First-principles data

compound & symmetry & system & method & remark & result & experiment \\
\hline
Cd3O8Si2Sn & C2/m, #12 & - & r2SCAN & - & volume per atom 13.9 Å³ per atom & - \\
A15 SnZr3 & - & - & PET-OMat-S (machine-learned potential) & - & volume per atom 22.4 Å³ per atom & volume 22.31 Å³/atom (diffraction) \\
Sc6Zn7 & R-3m, #166 & - & HSE06 & - & heat of formation -0.27 eV/atom & - \\
CoGeMnV & P4mm, #99 & - & TM & - & average DOS within approximately ±0.2 eV of the Fermi level 0.775 states/eV per atom; mean magnitude of the group velocity on the Fermi surface 2.175 10⁵ m/s & - \\
AuC2Rb & P4/mmm, #123 & - & SOGGA11 & doubtful: it relaxed to a cell whose proportions differ from the given one's by over 8% & stiffness matrix element C33 273.6 GPa; stiffness matrix element C44 1.53 GPa; VRH Poisson's ratio 0.289 & - \\
CCr2N & Pmma, #51 & - & PBEsol & - & average DOS within approximately ±0.4 eV of the Fermi level 0.512 states/eV per atom; relative energy vs. P-6m2 ordering 9.057 meV per atom & - \\
O5Sc2Sr2 & P4/mmm, #123 & under uniaxial strain of -2% in the [100] direction & PBEsol & - & m_e* 0.74 m_0 & - \\
TiCoGe & P-62m & - & optB88-vdW & - & magnetic moment 0.00 μB/atom & - \\
Pd7AgCuSn3 & Imm2 & - & MACE-MPA-0 (machine-learned potential) & - & bulk modulus 124 GPa & - \\
HfTi2Se6 & P-31m & P-31m order with 33% unlike pairs & LDA & doubtful: it includes the strain energy of another functional's geometry & relative energy taking the P-31m atomic ordering with 67% unlike-species pairs as zero 3.475 meV per atom & - \\
AlCo3Mn5Nb3 & P3m1, #156 & - & HSEsol & - & calculated band gap 0.00 eV & - \\
Mg2Pb3S3Se2 & R-3m, #166 & - & PBEsol & - & volume per atom 23.5 Å³ per atom & - \\
AsCl2F & Cm, #8 & at 1 GPa & PBE0 & - & calculated band gap 5.10 eV & - \\
In2Rh & I4/mcm & - & r2SCAN & - & calculated band gap 0.00 eV & - \\
P2TeZr2 & Immm, #71 & - & HSE06 & doubtful: it includes the strain energy of another functional's geometry & heat of formation -1.04 eV/atom & - \\
Se4V3 & P-1, #2 & under uniaxial strain of +2.25% in the [100] direction & PBEsol & - & magnetic moment 0.00 μB/atom & - \\
Ge4Pt2Ta3Zr & Cm, #8 & under uniaxial strain of -1% in the [001] direction & PET-OMAD-S (machine-learned potential) & - & volume per atom 16.5 Å³ per atom & - \\
Al2As3In4N3 & P3m1, #156 & - & r2SCAN & - & volume per atom 19.7 Å³ per atom & - \\
Cl3CoCuI & P1, #1 & - & HSE06 & - & magnetic moment 0.67 μB/atom & - \\
CrCuO4 & Cmcm, #63 & under uniaxial strain of +0.8% in the [100] direction & HSE06 & - & largest local spin magnetic moment μ_spin 0.779 μ_B & - \\
Sc2Ni11AuIn2 & I4/mmm & - & PET-OMat-S (machine-learned potential) & - & modulus of rigidity (Hill average) 60.67 GPa; E_VRH 160.2 GPa; stiffness matrix element C11 236.4 GPa; stiffness matrix element C12 81.67 GPa; stiffness matrix element C13 128.8 GPa; stiffness matrix element C33 187.7 GPa & - \\
CaO2 & I4/mmm, #139 & - & MACE-MPA-0 (machine-learned potential) & - & volume per atom 12.8 Å³ per atom & - \\
AsYb & Fm-3m, #225 & - & r2SCAN & - & average DOS within approximately ±0.2 eV of the Fermi level 2.587 states/eV per atom; mean magnitude of the group velocity on the Fermi surface 1.894 10⁵ m/s & - \\
Zn2Sb2O7 & C2/m & +1.2% uniaxial strain along [001] & r2SCAN & - & volume per atom 14.3 Å³ per atom & - \\
C18H10Cl2As2O4 & P21/c, #14 & - & TASK & - & average DOS within approximately ±0.4 eV of the Fermi level 0.070 states/eV per atom & - \\
CSe2 & P-3m1 & - & optB88-vdW & - & average DOS within approximately ±0.2 eV of the Fermi level 0.657 states/eV per atom; mean magnitude of the group velocity on the Fermi surface 5.458 10⁵ m/s; relative energy vs. the Pbcn polymorph 668.4 meV per atom & - \\
CoCrPPt4 & P4/mmm, #123 & - & r2SCAN+rVV10 & - & average DOS within approximately ±0.2 eV of the Fermi level 0.613 states/eV per atom; DOS spin polarization near E_F 55.78 %; largest local spin magnetic moment μ_spin 3.053 μ_B & - \\
BaMgZn2 & R3m, #160 & - & r2SCAN+SOC & - & heat of formation -0.15 eV/atom & - \\
Heusler AlCo2Zr & - & at the lattice parameters of ZrCo2Ga & rev-vdW-DF2+SOC & - & average DOS within approximately ±0.2 eV of the Fermi level 0.531 states/eV per atom; largest local spin magnetic moment μ_spin 0.536 μ_B; largest single-atom μ_orb (magnitude) 0.016 μ_B & - \\
La3N2Sn & I4/mmm, #139 & at 1 GPa & HSE12s & - & calculated band gap 0.00 eV & - \\
Ge2Mn2U & I4/mmm, #139 & (001) biaxial strain, ε = +1.2% & HSE06 & - & calculated band gap 0.00 eV & unstrained Ge2Mn2U (ThCr2Si2 type, I4/mmm): band gap 0 eV (a metal, no gap) \\
AgAu8Sn2 & C2/m, #12 & under uniaxial strain of -1.5% in the [100] direction & PBEsol & - & volume per atom 18.2 Å³ per atom & - \\